Calculated properties

DFT-HSE06 run on double perovskite Ba2CaTeO6 finished: theoretical least direct gap = 5.22 eV
DFT-HSE06 run on CsZrIBr6 (P-1) finished: theoretical least direct gap = 2.55 eV
DFT-HSE06 run on LN-type zinc metatitanate finished: theoretical least direct gap = 4.64 eV [experiment: ZnTiO3 (R-3): band gap 3.06 eV]
DFT-HSE06 run on alpha-BaSn(PO4)2 finished: theoretical least direct gap = 6.11 eV [experiment: optical gap 3.65 eV (UV absorption edge, UV-Vis absorption)]
DFT-HSE06 run on KNaBeI4 (Pnma) finished: theoretical least direct gap = 5.10 eV, theoretical band gap with spin-orbit coupling = 4.75 eV
HSE06+D3 run on WMoSe4 (R3m) finished: theoretical least direct gap = 1.93 eV, theoretical band gap with spin-orbit coupling = 1.25 eV, density = 8.34 g/cm³, energy above competing phases = 27 meV/atom [experiment: Mo0.5W0.5Se2 (monolayer, P63/mmc): optical gap 1.65 eV (monolayer, 12 K, photoluminescence); WMoSe4 (alloy, P63/mmc): smallest direct gap 1.56 eV (optical absorption at room temperature)]
DFT-HSE06 run on cubic CsNaSiF6 (F-43m, No. 216) finished: theoretical least direct gap = 9.06 eV, density = 3.29 g/cm³, energy above competing phases = 70 meV/atom
DFT-HSE06 run on orthorhombic LaAg2GaS4 (I222, No. 23) finished: theoretical least direct gap = 1.42 eV, density = 5.25 g/cm³
DFT-r2SCAN run on orthorhombic stannous chlorofluoride (SnClF) (Pnma, No. 62) finished: theoretical least direct gap = 3.85 eV
DFT-HSE06 run on triclinic CuZnSn3P5 (P1, No. 1) finished: theoretical least direct gap = 1.06 eV, theoretical band gap with spin-orbit coupling = 1.05 eV
DFT-HSE06 run on hexagonal ScGa3O3N2 (P6_3/mmc, No. 194) finished: theoretical least direct gap = 3.85 eV, density = 5.42 g/cm³, energy above competing phases = 52 meV/atom
DFT-HSE06 run on trigonal Cd3AsCl3 (P-3m1, No. 164) finished: theoretical least direct gap = 2.54 eV
DFT-HSE06 run on rhombohedral NaAcPo2 (R-3m, No. 166) finished: theoretical least direct gap = 2.30 eV, density = 7.02 g/cm³, energy above competing phases = -23 meV/atom
r2SCAN+U run on hureaulite (Mn5(HPO4)2(PO4)2·4H2O) finished: theoretical least direct gap = 3.98 eV
DFT-HSE06 run on rhombohedral K3NaBaSb2 (R3m, No. 160) finished: theoretical least direct gap = 1.43 eV
DFT-HSE06 run on monoclinic Li3ClF6 (Cm, No. 8) finished: theoretical least direct gap = 5.86 eV, energy above competing phases = 77 meV/atom
DFT-HSE06 run on rhombohedral RbNa2Ag3As2 (R-3m, No. 166) finished: theoretical least direct gap = 1.03 eV
DFT-HSE06 run on tetragonal calcium magnesium silicide (CaMgSi) (P4/nmm, No. 129) finished: theoretical least direct gap = 0.47 eV [experiment: CaMgSi (Pnma): band gap 0.26 eV (photoemission)]
DFT-HSE06 run on rhombohedral K4P3H7 (R3, No. 146) finished: theoretical least direct gap = 3.75 eV
DFT-r2SCAN run on triclinic Cu3Mo2O9 (P-1, No. 2) finished: theoretical least direct gap = 1.28 eV
DFT-HSE06 run on hexagonal Tl3(CO3)F (P6_3/m, No. 176) finished: theoretical least direct gap = 4.00 eV
DFT-HSE06 run on tetragonal Cs2MgSiO4 (I-4, No. 82) finished: theoretical least direct gap = 5.99 eV
r2SCAN+rVV10 run on orthorhombic CsSnBr2Cl (Pmc2_1, No. 26) finished: theoretical least direct gap = 0.96 eV [experiment: CsSnBr2Cl (alloy, Pm-3m): band gap 2.1 eV (diffuse reflectance)]
DFT-r2SCAN run on ZrRhP (F-43m) finished: theoretical least direct gap = 2.02 eV
DFT-HSE06 run on cubic actinium phosphide (AcP) (Fm-3m, No. 225) finished: theoretical least direct gap = 0.72 eV
DFT-r2SCAN run on tetragonal potassium borofluoride (KBF4) (P-42_1c, No. 114) finished: theoretical least direct gap = 8.89 eV
DFT-r2SCAN run on trigonal RbKWO4 (P3m1, No. 156) finished: theoretical least direct gap = 5.32 eV
DFT-HSE06 run on ZnHfF6 (R-3) finished: theoretical least direct gap = 9.16 eV
DFT-HSE06 run on cubic SrTa2Cl12 (Pa-3, No. 205) finished: theoretical least direct gap = 4.15 eV
DFT-HSE06 run on K2PdH2 (I4/mmm) finished: theoretical least direct gap = 2.01 eV
DFT-HSE06 run on rhombohedral CuNbCl6 (R3, No. 146) finished: theoretical least direct gap = 1.91 eV
DFT-r2SCAN run on orthorhombic LaAuO3 (Pnma, No. 62) finished: theoretical least direct gap = 1.52 eV